Compound, Space group, System, Theory, Remark, Result, measured
monoclinic Cd3Zn2Te5, "Cm, No. 8", "(010) face, 8.9 Å thin film", PBEsol, -, γ_surf 0.3 J m-2, -
monoclinic Cs2TaF2Br4, "C2/m, No. 12", "(110) face, 12.2 Å thin film", r²SCAN+rVV10+SOC, -, γ_surf 0.1 J m-2, -
tetragonal VMn2Zn, "P4/mmm, No. 123", "(110) face, 4.1 Å thin film", PBEsol+DMFT, -, largest screened d-shell local moment in the paramagnetic phase 1.886 Bohr magnetons; maximum short-time (τ = 0) d-shell moment 2.683 Bohr magnetons; effective mass enhancement 3.333, -
orthorhombic Zr2Rh2InGa, "Amm2, No. 38", -, PET-MAD-S 1.6 (machine-learned potential), -, average volume per atom 18 Å³ per atom, -
rhombohedral Sc4Ag2InAl, "R-3m, No. 166", "neutral In-on-Ag antisite (InAg), simulation box of 32 atoms", r²SCAN, -, mean radial displacement of the defect's first coordination shell (positive outward) 0.031 Å; largest host-atom relaxation distance 0.082 Å, -
orthorhombic WCo5Pt6, "Cmmm, No. 65", -, r²SCAN+rVV10, -, magnetization M 0.9 μ_B/atom, -
trigonal Mg3NbCo8, "P3m1, No. 156", "neutral Nb-on-Co antisite (NbCo) (site 4 of 4), simulation box of 36 atoms", PBEsol, -, DOS within ~0.4 eV of EF 1.189 states/eV per atom; spin polarization P close to the Fermi level -26.59 %; M_tot per cell 17.87 Bohr magnetons; maximum atom-resolved spin moment 1.263 Bohr magnetons, -
Fe3PtNi4, I4/mmm, -, LDA, -, DOS within ~0.4 eV of EF 0.987 states/eV per atom; spin polarization P close to the Fermi level -47.20 %; maximum atom-resolved spin moment 2.685 Bohr magnetons, -
Fe2P2O7, C2/m, "(010) surface, 8.0 Å film", optPBE-vdW, "doubtful: the cells may differ in a second way, such as a distortion that only some of them made, so their differences needn't come from the stated change", IP 4.6 eV, -
tetragonal AgSbS2, "P4mm, No. 99", "(100) face, 8.2 Å thin film", HSE06, -, computed bandgap energy 0.8 eV, "bulk AgSbS2 (miargyrite, monoclinic, Cc): band gap = 1.72 eV (powder, diffuse reflectance spectroscopy)"
orthorhombic NiPd7Cu2, "Amm2, No. 38", -, PBEsol, -, mean bond length at the Ni site for 12-fold coordination 2.687 Å, -
tetragonal V8N, "P4_2/mnm, No. 136", -, r²SCAN+rVV10, -, E_f -0.4 eV per atom, -